Task: estimate the r2SCANh result for NbFeSb half-Heusler.
Answer: second-order elastic constant C33 363 GPa, second-order elastic constant C44 74.4 GPa and second-order elastic constant C66 74.4 GPa

Q: What does DFT-r2SCAN give for monoclinic CuO (C2/c, monoclinic)?
A: The E_coh is 4.13 eV atom⁻¹.
As measured, it has a cohesive energy of 3.86 eV per atom (standard enthalpy of atomisation at 298 K).

Q: What does DFT-r2SCAN give for TmZn (Pm-3m)?
A: The lattice parameter along the a axis is 3.491 Å.
Experiment gives it a = 3.51 Å.

Q: What does r2SCAN+D3 give for orthorhombic Ba2SiO4 (Pnma, orthorhombic)?
A: The formation energy per atom is -3.3 eV atom⁻¹.
When Ba2SiO4 (Pnma) is measured, the formation enthalpy is -3.383 eV/atom (298 K).

Task: estimate the LAK result for zircon-type ErVO4 (remark: 4f levels left out).
Answer: theoretical direct band gap 3.39 eV

Q: What does revPBE give for cubic Dy2O3 (Ia-3, cubic)?
A: The lattice parameter along the a axis is 10.738 Å.
As measured, it has a = 10.63 Å (diffraction).

Task: estimate the evGW0 result for YAG (Y3Al5O12) (Ia-3d, cubic) (on the r2SCAN structure).
Answer: theoretical Eg 7.7 eV
As measured, it has an optical gap of 6.9 eV (295 K, host exciton peak).

Q: What does vdW-DF-cx give for L12 LuPt3 (Pm-3m, cubic)?
A: The magnetic moment is 0.0 Bohr magnetons per atom.

Task: estimate the DFT-HSE06 result for cubic Cu3CdTi4O12 (Im-3, cubic).
Answer: atomic volume 10 Å^3/atom
When it is measured, the volume is 10.09 Å³/atom (diffraction).

Q: What does HSE06+D3 give for cubic GeTe (Fm-3m, cubic)?
A: The lattice parameter along the a axis is 5.859 Å.
In the lab, it shows a = 6.009 Å (NaCl type, high-temperature cubic phase, above about 720 K).

Q: What does r2SCAN+D3 give for zinc-blende GaP?
A: The shear modulus (isotropic average) is 58.6 GPa, the Young's modulus (isotropic average) is 145 GPa, the ν (polycrystalline) is 0.234, the second-order elastic constant C11 is 145 GPa, the second-order elastic constant C12 is 63.1 GPa and the second-order elastic constant C13 is 63.1 GPa.
In experiments on it, the shear modulus is 55.3 GPa (isotropic average of measured elastic constants), the Young's modulus is 140 GPa, the Poisson's ratio is 0.307 (zincblende), the C11 is 141.2 GPa (zincblende, single crystal, 300 K, n-type, 1-8e16 cm-3) and the C12 is 62 GPa (zincblende, 300 K).

Q: What does optB88-vdW give for ThCr2Si2-type BaPd2As2?
A: The atomic volume is 22 Å^3/atom.